compound, space group, case, method, remark, result, observed
MgHgS2, R3m, "As atom occupying a S lattice site (next to 1 Hg and 3 Mg), 1 in every 14 substituted", DFT-PBE, doubtful, total spin moment m_s of the cell 0.498 Bohr magnetons; largest on-site spin moment 0.127 Bohr magnetons, -
Ge2BiSbTe5, Cm, "(010) surface, 6.1 Å film", DFT-PBE, -, VBM depth below vacuum 4.47 eV, -
(11-20)-oriented Li2NbBiO6 surface, R-3, film 10.5 angstroms in thickness, HSE06@PBE, -, VBM depth below vacuum 8.39 eV, -
(110)-oriented HfZrO4 surface, I41/a, film 3.6 angstroms in thickness, DFT-PBEsol, -, surface energy per unit area 0.99 J/m^2, -
MgAgAs-type LuNiSb, -, "Au atom occupying a Ni lattice site, 1 in every 8 substituted", DFT-PBEsol, -, calculated electronic gap between occupied and empty levels 0.000 eV, -
(010)-oriented BiSeI surface, Pnma, film 4.2 angstroms in thickness, DFT-PBE, -, "calculated direct gap E_g,dir 2.067 eV", "BiSeI (Pnma): smallest direct gap 1.39 eV (film, room-temperature photoluminescence peak)"
(100)-oriented SnSi2Ge3 surface, I-4m2, "film thickness: 8.1 Å, termination: H", DFT-HSE06, -, "calculated direct gap E_g,dir 1.533 eV", -
VMoC2, R-3m, "(10-10) surface, 5.2 Å film", vdW-DF-cx, -, D(E) averaged from about 0.2 eV below to about 0.2 eV above E_F 0.606 states/eV per atom, -
HfSiO4, P-6m2, -, DFT-HSE06, -, calculated widest band gap in the vicinity of the Fermi level 6.324 eV; calculated electronic gap between occupied and empty levels 6.324 eV, HfSiO4 (amorphous): band gap 6.0 eV
GaAl3PAs3, Cm, -, HSE06@PBE, -, "calculated direct gap E_g,dir 2.150 eV", -
(110)-oriented MoSi2-type Ti2Zn surface, -, film 4.3 angstroms in thickness, RPBE, -, D(E) averaged from about 0.2 eV below to about 0.2 eV above E_F 1.881 states/eV per atom, -
Mo2Te3S, Cm, "2D sheet, 1L nanosheet", HSE06@PBE, doubtful, EA 3.30 eV, -